Simulation summary

When a neutral B interstitial in CaPdGa2Ge (I4mm) (25-atom cell) is calculated with HSE03, the near-Fermi-level density of states (DOS, window half-width ≈ 0.4 eV) is 0.211 states/eV per atom.
When Cd_Ni in 2H-barium nickel trioxide (substituted fraction x = 1/6) is calculated with r2SCAN+rVV10, the substitution energy E_sub is 3.6 eV.
When Ti3Sn2N5(100) (C2/m) (5.0 Å slab) is calculated with DFT (PBEsol), the surface energy is 0.2 J/m2.
When Ba2Pt5Au5 (Pmmm) is calculated with AM05, the near-Fermi-level density of states (DOS, window half-width ≈ 0.4 eV) is 0.463 states/eV per atom.
We ran DFT (PBEsol) on Cd3Zn2Se2Te3 (R3m) and found that its electron effective mass is 0.06 m0.
We ran r2SCAN meta-GGA on the (110) surface of SrSn4 (Cmcm) (9.1 Å film) and found that its surface energy is 0.5 J/m2.
When Fe substituting for Cu in stannite Cu2ZnSiTe4 (I-42m) (1 in 8) is calculated with DFT (PBEsol), the total magnetic moment per cell is 3.002 μ_B and the maximum atom-resolved spin moment is 2.568 μ_B.
We ran r2SCAN meta-GGA on BaPd2PSb (I4/mmm) and found that its near-Fermi-level density of states (DOS, window half-width ≈ 0.4 eV) is 0.402 states/eV per atom.
We ran DFT (PBEsol) on Nb_W in tungsten diphosphide (C2/m) (substituted fraction x = 1/12) and found that its near-Fermi-level density of states (DOS, window half-width ≈ 0.4 eV) is 0.323 states/eV per atom.
When neutral V_C (site 3 of 5) in ordered Sn0.2Si0.8C (Cm) (30-atom cell, μi = μi(pure element)) is calculated with r2SCAN meta-GGA, the formation energy is 2.1 eV.
We ran DFT (PBEsol) on Ba2Mg4Sn3Sb (P-4m2) and found that its near-Fermi-level density of states (DOS, window half-width ≈ 0.4 eV) is 0.228 states/eV per atom.
When the (110) surface of MgPd2Sb (Fm-3m) (6.8 Å film) is calculated with DFT (PBEsol), the surface energy is 0.9 J/m2.
We ran HSE06 hybrid DFT on the (11-20) surface of SrAgBi (R-3m) (7.5 Å film) and found that its near-Fermi-level density of states (DOS, window half-width ≈ 0.2 eV) is 0.184 states/eV per atom.
When In8Al(100) (I4/mmm) (20.3 Å slab) is calculated with r2SCAN+D4+SOC, the near-Fermi-level density of states (DOS, window half-width ≈ 0.2 eV) is 0.442 states/eV per atom.
When P_Se in ordered CdSe0.4Te0.6 (Cm) (substituted fraction x = 1/6) is calculated with r2SCAN meta-GGA, the substitution energy E_sub is 2.1 eV.
We ran rigid-ion Morse (force field) on orthorhombic CaGe2O5 and found that its V/N is 11 Å^3/atom. In experiments on CaGe2O5 (P1), the volume is 11.28 Å³/atom (diffraction).